Simulation summary

CaSrSi4 (1 0 0) surface (space group I-4m2), 6.5 Å film
functional: r2SCAN meta-GGA
density of states within about 0.2 eV of the Fermi level: 0.407 states/eV per atom

AuCu3-type UPb3 (space group Pm-3m)
functional: HSE06 hybrid DFT
remark: not the ground state
density of states within about 0.2 eV of the Fermi level: 0.507 states/eV per atom
spin polarisation near the Fermi level: 3.30 %
largest spin moment on one atom: 2.697 μB
experiment: ordered moment 1.7 μB (polycrystal, for U, 4.2 K, powder neutron diffraction)

PtLaGe2 (0 0 1) surface (space group Cmcm), 6.6 Å film
functional: DFT (PBEsol)
density of states within about 0.2 eV of the Fermi level: 0.848 states/eV per atom

BiSnIn (1 1 0) surface (space group F-43m), 12.9 Å film
functional: r2SCAN meta-GGA
density of states within about 0.2 eV of the Fermi level: 0.421 states/eV per atom